Simulation summary

PW91 gives BaCaHf$_2$O$_6$ (P4/mmm, no. 123) a volume per atom of 14 Å^3/atom.
PET-OMAD-S (machine-learned potential) gives Sr3AlAs3 (Cmce) (-1.5% uniaxial strain along [100]) a strain energy of 1.416 meV atom⁻¹ and a uniaxial tensile stress (negative in compression) of -1.097 GPa.
PBEsol gives GeSi$_3$ (P2/m, no. 10) (on the lattice of SnSi3) a calculated E$_{gap}$ of 0.5 eV.
PBEsol predicts that InScN$_2$ (Pna2$_1$, no. 33) has a structural energy difference relative to the P3m1 form of 0.07 meV atom⁻¹.
PBE gives GaAl$_2$Sb$_3$ (Imm2, no. 44) a distance from Ga to its farthest first-shell neighbor of 2.695 Å.
WC predicts that Ag$_3$Au$_2$InSn$_2$ (Pm, no. 6) (-2.4% uniaxial strain along [001]) has a DOS near E$_F$ (about ±0.2 eV) of 0.306 states/eV per atom.
PBEsol+D3(BJ) predicts that Hg$_3$S$_2$Te (C2, no. 5) (P1 order with 13% unlike pairs) (remark: doubtful: it includes the strain energy of another functional's geometry) has a ΔE relative to the C2 ordered structure (27% unlike pairs) of 0.006 meV atom⁻¹.
r2SCAN gives La$_2$RhIn$_8$ (P4/mmm, no. 123) a crystal density of 7.763 g/cm^3, an average nearest-neighbor distance of 3.081 Å, an a of 4.726 Å, a unit-cell parameter c of 12.44 Å and a mean Rh-site bond distance (CN = 8) of 2.780 Å. In experiments on La2RhIn8 (P4/mmm), a = 4.691, c = 12.3 Å (powder X-ray diffraction of In-flux-grown crystals).
CHGNet 0.3.0+D3(BJ) (machine-learned potential) predicts that anatase-type stannic oxide (I4$_1$/amd, no. 141) has a volume per atom of 14 Å^3/atom. In the lab, SnO2 (P42/mnm) shows a volume of 11.92 Å³/atom (diffraction).
PET-OMat-S (machine-learned potential) gives BaTi$_2$Sb$_2$S (P4/mmm, no. 123) a volume per atom of 25 Å^3/atom.
PBE predicts that GaAlAs2 (P3m1) has a hole effective mass m$_h$* harmonically averaged over directions of 0.143 m_e.
PBE predicts that Ga$_4$AlAs$_5$ (I$\bar{4}$, no. 82) has a hole effective mass m$_h$* harmonically averaged over directions of 0.109 m_e.
PBEsol gives Li$_3$Ni$_3$AgO$_8$ (R$\bar{3}$m, no. 166) (+3% biaxial strain in the (0001) plane, other dimensions held) a spin polarization P close to the Fermi level of 44.24 %, a largest single-site spin moment (m$_{max}$) of 0.578 Bohr magnetons, a strain energy of 15.24 meV atom⁻¹ and a ⟨σ$_∥$⟩ (tension positive) of 8.629 GPa.
AM05 predicts that TaWTiN$_3$ (P$\bar{6}$2m, no. 189) (remark: doubtful: it includes the strain energy of another functional's geometry) has an energy relative to the P$\bar{6}$ ordering of 2.878 meV atom⁻¹.
r2SCAN predicts that monoclinic NiTi (-1.5% biaxial strain in the (010) plane) (remark: without LO-TO splitting) has a highest phonon wavenumber at q = 0 (without LO–TO splitting) of 264 1/cm.
PBEsol predicts that Si$_2$COS (Cc, no. 9) has an a of 9.320 Å, a cell length b of 6.175 Å, a unit-cell parameter c of 5.451 Å, a crystal density of 2.465 g/cm^3, an average nearest-neighbor distance of 1.783 Å and a conventional unit cell angle β of 93.05 deg.
r2SCAN predicts that Hf$_2$GeSiO$_8$ (I$\bar{4}$m2, no. 119) has a calculated direct band gap of 5.618 eV.
LDA gives scandium mononitride (Fm$\bar{3}$m, no. 225) (-2% uniaxial strain along [111]) an a of 4.411 Å, a crystal density of 4.565 g/cm^3, an average nearest-neighbor distance of 2.205 Å, a minimum distance from N to its nearest neighbors of 2.205 Å, a distance from N to its farthest first-shell neighbor of 2.205 Å and an average strain perpendicular to the loading direction of 0.409 %. Measurements on unstrained ScN (NaCl type, Fm-3m) find a = 4.505 Å. Measurements on unstrained ScN (cubic, Fm-3m) find a density of 4.21 g/cm³ (theoretical (fully dense) density).
PBE gives β-trimagnesium diarsenide (P$\bar{3}$m1, no. 164) (+2% biaxial strain in the (10-10) plane) a volume per atom of 22 Å^3/atom. Experiment gives unstrained Mg3As2 (Pn-3m) a volume of 22.70 Å³/atom (diffraction).
PBEsol gives FeCd13 (C2/m) (-1.5% uniaxial strain along [010]) a DOS near E$_F$ (about ±0.4 eV) of 0.398 states/eV per atom, a spin polarization P close to the Fermi level of -26.03 %, a largest single-site spin moment (m$_{max}$) of 2.127 Bohr magnetons and a uniaxial tensile stress (negative in compression) of -0.522 GPa.
PBEsol gives a sheet of HfSnSe4 a workfunction of 6.1 eV.
PBE gives WMoSi4 (P4/mmm) a volume per atom of 14 Å^3/atom.
PBEsol predicts that Fe$_2$Co$_3$Pt$_3$ (P$\bar{4}$m2, no. 115) has a DOS near E$_F$ (about ±0.2 eV) of 0.841 states/eV per atom, a spin polarization P close to the Fermi level of -52.51 % and a largest single-site spin moment (m$_{max}$) of 3.028 Bohr magnetons.
SevenNet-l3i5 (machine-learned potential) predicts that Ti (Im-3m) (remark: doubtful: the cell is unstable against strain in DFT) has a shear modulus (VRH average) of 7.95 GPa, a Young's modulus (Voigt–Reuss–Hill average) of 23.25 GPa, an elastic constant C$_{11}$ of 108.8 GPa, an elastic constant C$_{12}$ of 98.29 GPa, an elastic constant C$_{44}$ of 10.49 GPa and a Hill-averaged Poisson ratio of 0.462. In experiments on it, the shear modulus is 15.3 GPa (β (bcc), 1273 K, average computed from measured single-crystal constants). In experiments on Ti (P63/mmc), the Young's modulus is 106 GPa (99.8-99.9% pure) and the Poisson's ratio is 0.322 (300 K).